First-principles data

C54 titanium disilicide (space group #70) (+0.5% (001) biaxial strain) was studied in DFT (PBE), where its density of electronic states g(E) within roughly 0.2 eV on either side of the Fermi level equals 0.372 states/eV per atom, its energy difference ΔE with respect to the unstrained lattice equals 0.461 meV atom⁻¹ and its average in-plane stress (tensile positive) equals 1.598 GPa.
MgPbF6 (space group #123) (at 3 GPa) was studied in DFT (PBEsol), where its density of electronic states g(E) within roughly 0.2 eV on either side of the Fermi level equals 0.308 states/eV per atom.
WMoSb2 (space group #187) (+1.6% (10-10) biaxial strain, out-of-plane dimension fixed) was studied in DFT (PBEsol), where its density of electronic states g(E) within roughly 0.2 eV on either side of the Fermi level equals 0.557 states/eV per atom and its average Fermi velocity equals 4.765 10⁵ m/s.
Ti2WGe6 (space group #21) (-3% (001) biaxial strain) was studied in r2SCAN meta-GGA, where its density of electronic states g(E) within roughly 0.2 eV on either side of the Fermi level equals 0.294 states/eV per atom, its energy difference ΔE with respect to the unstrained lattice equals 32.88 meV atom⁻¹ and its average in-plane stress (tensile positive) equals -12.04 GPa.
Within DFT (PBE), CoCuAl2 (space group #160) (+3% (10-10) biaxial strain) is found to have a density of electronic states g(E) within roughly 0.2 eV on either side of the Fermi level of 0.765 states/eV per atom, an average Fermi velocity of 3.123 10⁵ m/s, a spin polarization near EF of -46.52 %, a largest local magnetic moment (spin contribution) of 1.148 μB, an energy difference ΔE with respect to the unstrained lattice of 11.31 meV atom⁻¹ and an average in-plane stress (tensile positive) of 4.380 GPa.
Within DFT (PBEsol), Ti2AgZn (space group #123) is found to have a density of electronic states g(E) within roughly 0.2 eV on either side of the Fermi level of 1.267 states/eV per atom, an average Fermi velocity of 2.946 10⁵ m/s, a spin polarization near EF of -2.59 % and a largest local magnetic moment (spin contribution) of 0.068 μB.
OsCoNiSi6 (space group #156) was studied in DFT (PBEsol), where its density of electronic states g(E) within roughly 0.2 eV on either side of the Fermi level equals 0.356 states/eV per atom.
BaSrRu2O6 (space group #44) was studied in r2SCAN meta-GGA, where its density of electronic states g(E) within roughly 0.2 eV on either side of the Fermi level equals 0.215 states/eV per atom, its spin polarization near EF equals -92.11 % and its largest local magnetic moment (spin contribution) equals 1.083 μB.
VPtSSe3 (space group #156) (under +4.5% shear between [1-100] and [0001]) was studied in DFT (PBEsol), where its density of electronic states g(E) within roughly 0.2 eV on either side of the Fermi level equals 0.462 states/eV per atom, its spin polarization near EF equals 76.94 % and its largest local magnetic moment (spin contribution) equals 1.360 μB.
Within r2SCAN meta-GGA, PtCu (space group #221) (at 12 GPa) is found to have a density of electronic states g(E) within roughly 0.2 eV on either side of the Fermi level of 0.954 states/eV per atom and an average Fermi velocity of 3.399 10⁵ m/s.
Ni4GeSi3 (space group #6) (+1.5% strain applied along the [001] axis) was studied in optB88-vdW, where its density of electronic states g(E) within roughly 0.2 eV on either side of the Fermi level equals 0.281 states/eV per atom.
TiMoSe2S2 (space group #187) (-3% (0001) biaxial strain, out-of-plane dimension fixed) was studied in PBE+D3(BJ), where its density of electronic states g(E) within roughly 0.2 eV on either side of the Fermi level equals 0.289 states/eV per atom, its energy difference ΔE with respect to the unstrained lattice equals 21.41 meV atom⁻¹ and its average in-plane stress (tensile positive) equals -6.083 GPa.
PtCuAl4 (space group #123) (at 6 GPa) was studied in DFT-LDA, where its density of electronic states g(E) within roughly 0.2 eV on either side of the Fermi level equals 0.346 states/eV per atom.
NaPb (space group P4/mmm) was studied in DFT (PBEsol), where its density of electronic states g(E) within roughly 0.2 eV on either side of the Fermi level equals 0.449 states/eV per atom.
WTaSeTe3 (space group #156) was studied in DFT-LDA, where its density of electronic states g(E) within roughly 0.2 eV on either side of the Fermi level equals 0.671 states/eV per atom.
NbW3Mo2 (space group #38) (+2.25% uniaxial deformation along [010], cell otherwise fixed) was studied in WC (remark: doubtful: the k-mesh, or the interpolation on it, may be too coarse), where its density of electronic states g(E) within roughly 0.2 eV on either side of the Fermi level equals 0.456 states/eV per atom.
WTiSi2 (space group #26) (-1% strain applied along the [001] axis) was studied in rSCAN, where its density of electronic states g(E) within roughly 0.2 eV on either side of the Fermi level equals 0.648 states/eV per atom.
CdIn2GeO6 (space group #187) (at 16 GPa) was studied in DFT (PBE), where its density of electronic states g(E) within roughly 0.2 eV on either side of the Fermi level equals 0.085 states/eV per atom.
Within revPBE, Fe2Ni (space group P-3m1) (+1.5% biaxial strain in the (10-10) plane) is found to have a density of electronic states g(E) within roughly 0.2 eV on either side of the Fermi level of 1.173 states/eV per atom, an average Fermi velocity of 2.730 10⁵ m/s, a spin polarization near EF of -60.30 % and a largest local magnetic moment (spin contribution) of 2.530 μB.
Within DFT (PBE), Fe2CoPtB2 (space group Fmm2) is found to have a density of electronic states g(E) within roughly 0.2 eV on either side of the Fermi level of 0.843 states/eV per atom, a spin polarization near EF of -40.97 % and a largest local magnetic moment (spin contribution) of 1.988 μB.
HfTaB2 (space group #123) was studied in rSCAN, where its density of electronic states g(E) within roughly 0.2 eV on either side of the Fermi level equals 0.301 states/eV per atom and its average Fermi velocity equals 8.212 10⁵ m/s.
Experiment gives Ag (Fm-3m) a shear modulus of 30.3 GPa (293 K, isotropic aggregate), a Young's modulus of 76 GPa (fcc), a C11 of 124 GPa (single crystal, 300 K) and a C12 of 93.7 GPa (single crystal, 298 K). Ag (silver) was studied in DFT-LDA, where its density of electronic states g(E) within roughly 0.2 eV on either side of the Fermi level equals 0.251 states/eV per atom, its average Fermi velocity equals 14.72 10⁵ m/s, its G_VRH equals 38.59 GPa, its polycrystalline Young's modulus (Hill) equals 105.8 GPa, its elastic stiffness coefficient c11 equals 159.4 GPa and its elastic stiffness coefficient c12 equals 124.0 GPa.
Within DFT (PBE), Ti4WC5 (space group #166) (+1% strain applied along the [0001] axis) is found to have a density of electronic states g(E) within roughly 0.2 eV on either side of the Fermi level of 0.231 states/eV per atom.
In experiments on unstrained TiC (Fm-3m), the shear modulus is 186 GPa (single crystal, 298 K), the Young's modulus is 448 GPa (bulk value) and the C11 is 512 GPa (single crystal). In experiments on unstrained TiC (NaCl structure, Fm-3m), the C44 is 175 GPa. In experiments on unstrained TiC (cubic, Fm-3m), the C12 is 113 GPa (single crystal, 298 K). Within DFT (PBEsol), TiC (titanium carbide) (space group #225) (constrained to the TiN lattice) is found to have a density of electronic states g(E) within roughly 0.2 eV on either side of the Fermi level of 0.143 states/eV per atom, a G_VRH of 219.0 GPa, a polycrystalline Young's modulus (Hill) of 541.2 GPa, an elastic stiffness coefficient c11 of 719.1 GPa, an elastic stiffness coefficient c12 of 152.2 GPa and an elastic stiffness coefficient c44 of 184.1 GPa.